DFT results

Ge3S4Sn in Cmmm | PET-OMat-S (machine-learned potential) | mean atomic volume: 21 Å³/atom
Hf2NbO8Ti in P2, [010] axis strained uniaxially by +1.5% | DFT-PBEsol | maximum spin magnetic moment on a single atom: 0.420 μ_B | E_strain: 0.839 meV/atom | axial stress under uniaxial loading (tensile positive): 1.721 GPa
Mn in Im-3m | rSCAN | electronic DOS in a window of about ±0.2 eV centered on the Fermi energy: 1.854 states/eV per atom | mean Fermi speed: 3.598 10⁵ m/s
stishovite (O2Si) | SevenNet-l3i5 (machine-learned potential) | mean atomic volume: 8 Å³/atom [experiment: volume = 7.77 Å³/atom (300 K, diffraction)]
β-BiI in C2/m | r²SCAN+D3(BJ) | unit cell dimension a: 14.83 Å | cell length b: 4.374 Å | lattice parameter c: 10.62 Å | crystallographic density D_x: 6.822 g cm⁻³ | average nearest-neighbor distance ⟨d_NN⟩: 3.081 Å | cell angle beta (conventional cell): 108.4 deg [experiment: a = 14.386, b = 4.43, c = 10.493 Å (on the paper's own axes)]
Ca3RuMnO7 in I4mm | DFT-r2SCAN | maximum spin magnetic moment on a single atom: 3.070 μ_B
C5Si3Ti2 in R3m, ε_biax = +2.4% in the (0001) plane, all other strains zero | rSCAN (remark: doubtful) | average electron effective mass: 0.79 m_e
HfO8Ti3 in P2, (001) biaxial strain, ε = +1% | DFT-PBE | hole effective mass (harmonic mean over directions): 2.021 m_e
MnGe3Te4 in Cmmm | DFT-PBE | crystallographic density D_x: 6.154 g cm⁻³ | average nearest-neighbor distance ⟨d_NN⟩: 2.944 Å | unit cell dimension a: 8.424 Å | cell length b: 11.90 Å | lattice parameter c: 4.218 Å | average distance from the Mn site to its 6 nearest neighbors: 2.919 Å
AlLi2Ti in Fm-3m | DFT-r2SCAN | incompressibility: 62 GPa
Fe2SSe in P4mm | rev-vdW-DF2 | electronic DOS in a window of about ±0.2 eV centered on the Fermi energy: 0.630 states/eV per atom | mean Fermi speed: 2.726 10⁵ m/s
C3NZr4 in Pm-3m | PET-MAD-S 1.6 (machine-learned potential) | polycrystalline longitudinal sound velocity: 7.999 km/s | speed of sound (shear waves, polycrystal): 4.914 km/s | Debye temperature (elastic): 689.0 K
LaAlNb2O8 in Cm | DFT-r2SCAN | mean atomic volume: 14 Å³/atom
ClHg2P3 in C2/c, [100] axis strained uniaxially by +1.6% | PET-OMAD-S (machine-learned potential) | mean atomic volume: 22 Å³/atom
F4MnNi in Cmmm, [100] axis strained uniaxially by -2.4% | PW91+U | maximum spin magnetic moment on a single atom: 4.438 μ_B
Ba2H3NO6 in P-62m | HSE06@PBE | calculated direct band gap: 4.707 eV